Bi2Ca (Cmcm) was studied in PBEsol, where its lattice constant a equals 4.722 Å, its cell parameter along the b axis equals 16.84 Å, its lattice parameter c equals 4.507 Å, its mass density equals 8.489 g/cc, its average nearest-neighbor distance ⟨dNN⟩ equals 3.252 Å and its minimum atomic pair distance r_min equals 3.176 Å. When Bi2Ca (Cmcm) is measured, a = 4.721, c = 4.619 Å (ZrSi2-type orthorhombic, 273 K, Cmcm setting, powder X-ray diffraction, on the paper's own axes). A Nb-for-W substitution (site 1 of 2) in MoWS3Se (P3m1) (1 out of 6) was studied in PBE+D3(BJ), where its calculated ε(lowest unoccupied) − ε(highest occupied) equals 0.000 eV. Within PBEsol, a (11-20) slab of ZnCdPF (P-6m2) (4.0 Å thick) is found to have an E_surf of 0.45 J/m2. Within PBEsol, Al4BSb5 (Imm2) is found to have an isotropic aggregate VP of 4.789 km s⁻¹, a shear sound speed (polycrystalline) of 2.706 km s⁻¹ and a ΘD (elastic) of 299.4 K. A (110) film of SnPtTe4 (about 11 Å thick ({100} on the underlying cubic axes), with Ti for the outermost Pt) was studied in HSE06, where its calculated E_gap equals 0.86 eV. P substituting for Ge (site 2 of 2) in Si3CGe2 (P3m1) (25% P) was studied in PBEsol, where its D(E) averaged from about 0.4 eV below to about 0.4 eV above EF equals 0.267 states/eV per atom. Si2N2O (Cmc21) was studied in HSE06@PBE, where its calculated Eg^dir equals 6.511 eV. Within PBE, a 2D sheet of ScSb3SeTe5 (remark: doubtful) is found to have an ionisation energy of 4.77 eV. Within PBEsol, a (010) slab of lanthanum orthotantalate (C2/c) (11.4 Å thick) is found to have an ionisation energy of 6.88 eV. Ni3LiNa2O6 (P-1) was studied in PBE, where its magnetic moment per atom equals 0.25 μ_B/atom. A (100) slab of AlY2Si2 (Immm) (10.2 Å thick) was studied in r2SCAN, where its work function φ equals 3.57 eV. Within PBEsol, ferroelectric lithium metatantalate is found to have a calculated E_gap of 3.70 eV. When it is measured, the band gap is 4.7 eV. CoFe4 (I4/mmm) was studied in LDA (VWN), where its D(E) averaged from about 0.2 eV below to about 0.2 eV above EF equals 0.715 states/eV per atom, its spin polarisation in the vicinity of the Fermi level equals 16.79 % and its maximum spin magnetic moment on a single atom equals 2.600 μB. Within r2SCAN, Ga2InAsSb2 (P3m1) is found to have a D(E) averaged from about 0.4 eV below to about 0.4 eV above EF of 0.065 states/eV per atom. A Br-for-Se substitution (site 1 of 3) in PdTeSe (P3m1) (1 out of 12) was studied in rSCAN, where its D(E) averaged from about 0.4 eV below to about 0.4 eV above EF equals 0.456 states/eV per atom. Within SevenNet-0+D3(BJ) (machine-learned potential), a neutral missing S atom in HfSSe (P3m1) (27-atom supercell at +1.5% equibiaxial strain parallel to (0001), pure elements as reservoirs) is found to have a defect formation enthalpy ΔHf of 3.30 eV. Within PBE, FeNiKAs2 (I-4m2) is found to have a V/N of 20.0 Å³/atom. A (100) slab of PdPt (C2/m) (18.2 Å thick) was studied in PBEsol (remark: doubtful: it includes the strain energy of another functional's geometry), where its E_surf equals 1.88 J/m2. The (010) surface of NiSn (Pnma) (9.5 Å film) was studied in LDA (remark: doubtful: it includes the strain energy of another functional's geometry), where its E_surf equals 1.57 J/m2. Within PET-OMAD-S+D3(BJ) (machine-learned potential), Sn2HfS4Se2 (Cm) is found to have a polycrystalline shear modulus in the Voigt-Reuss-Hill approximation of 25.57 GPa, a VRH-averaged elastic modulus E of 64.05 GPa and a Voigt-Reuss-Hill Poisson ratio ν_VRH of 0.253. A neutral Te vacancy in BaPd2CTe (Pmm2) (30-atom cell, from the pure elements) was studied in PBEsol, where its defect formation enthalpy ΔHf equals 0.93 eV. Within HSE06, a neutral missing S atom in LaRbS2 (R-3m) (28-atom supercell at -2% (0001) epitaxial strain) (remark: doubtful) is found to have a net magnetic moment of the simulation cell (spin only) of 0.000 μB. Zr3CN (R-3) was studied in PBE, where its calculated E_gap equals 0.00 eV. A 2D sheet of platinum disulphide (P-3m1) (2 layers thick) was studied in optB88-vdW, where its electron affinity χ equals 5.07 eV.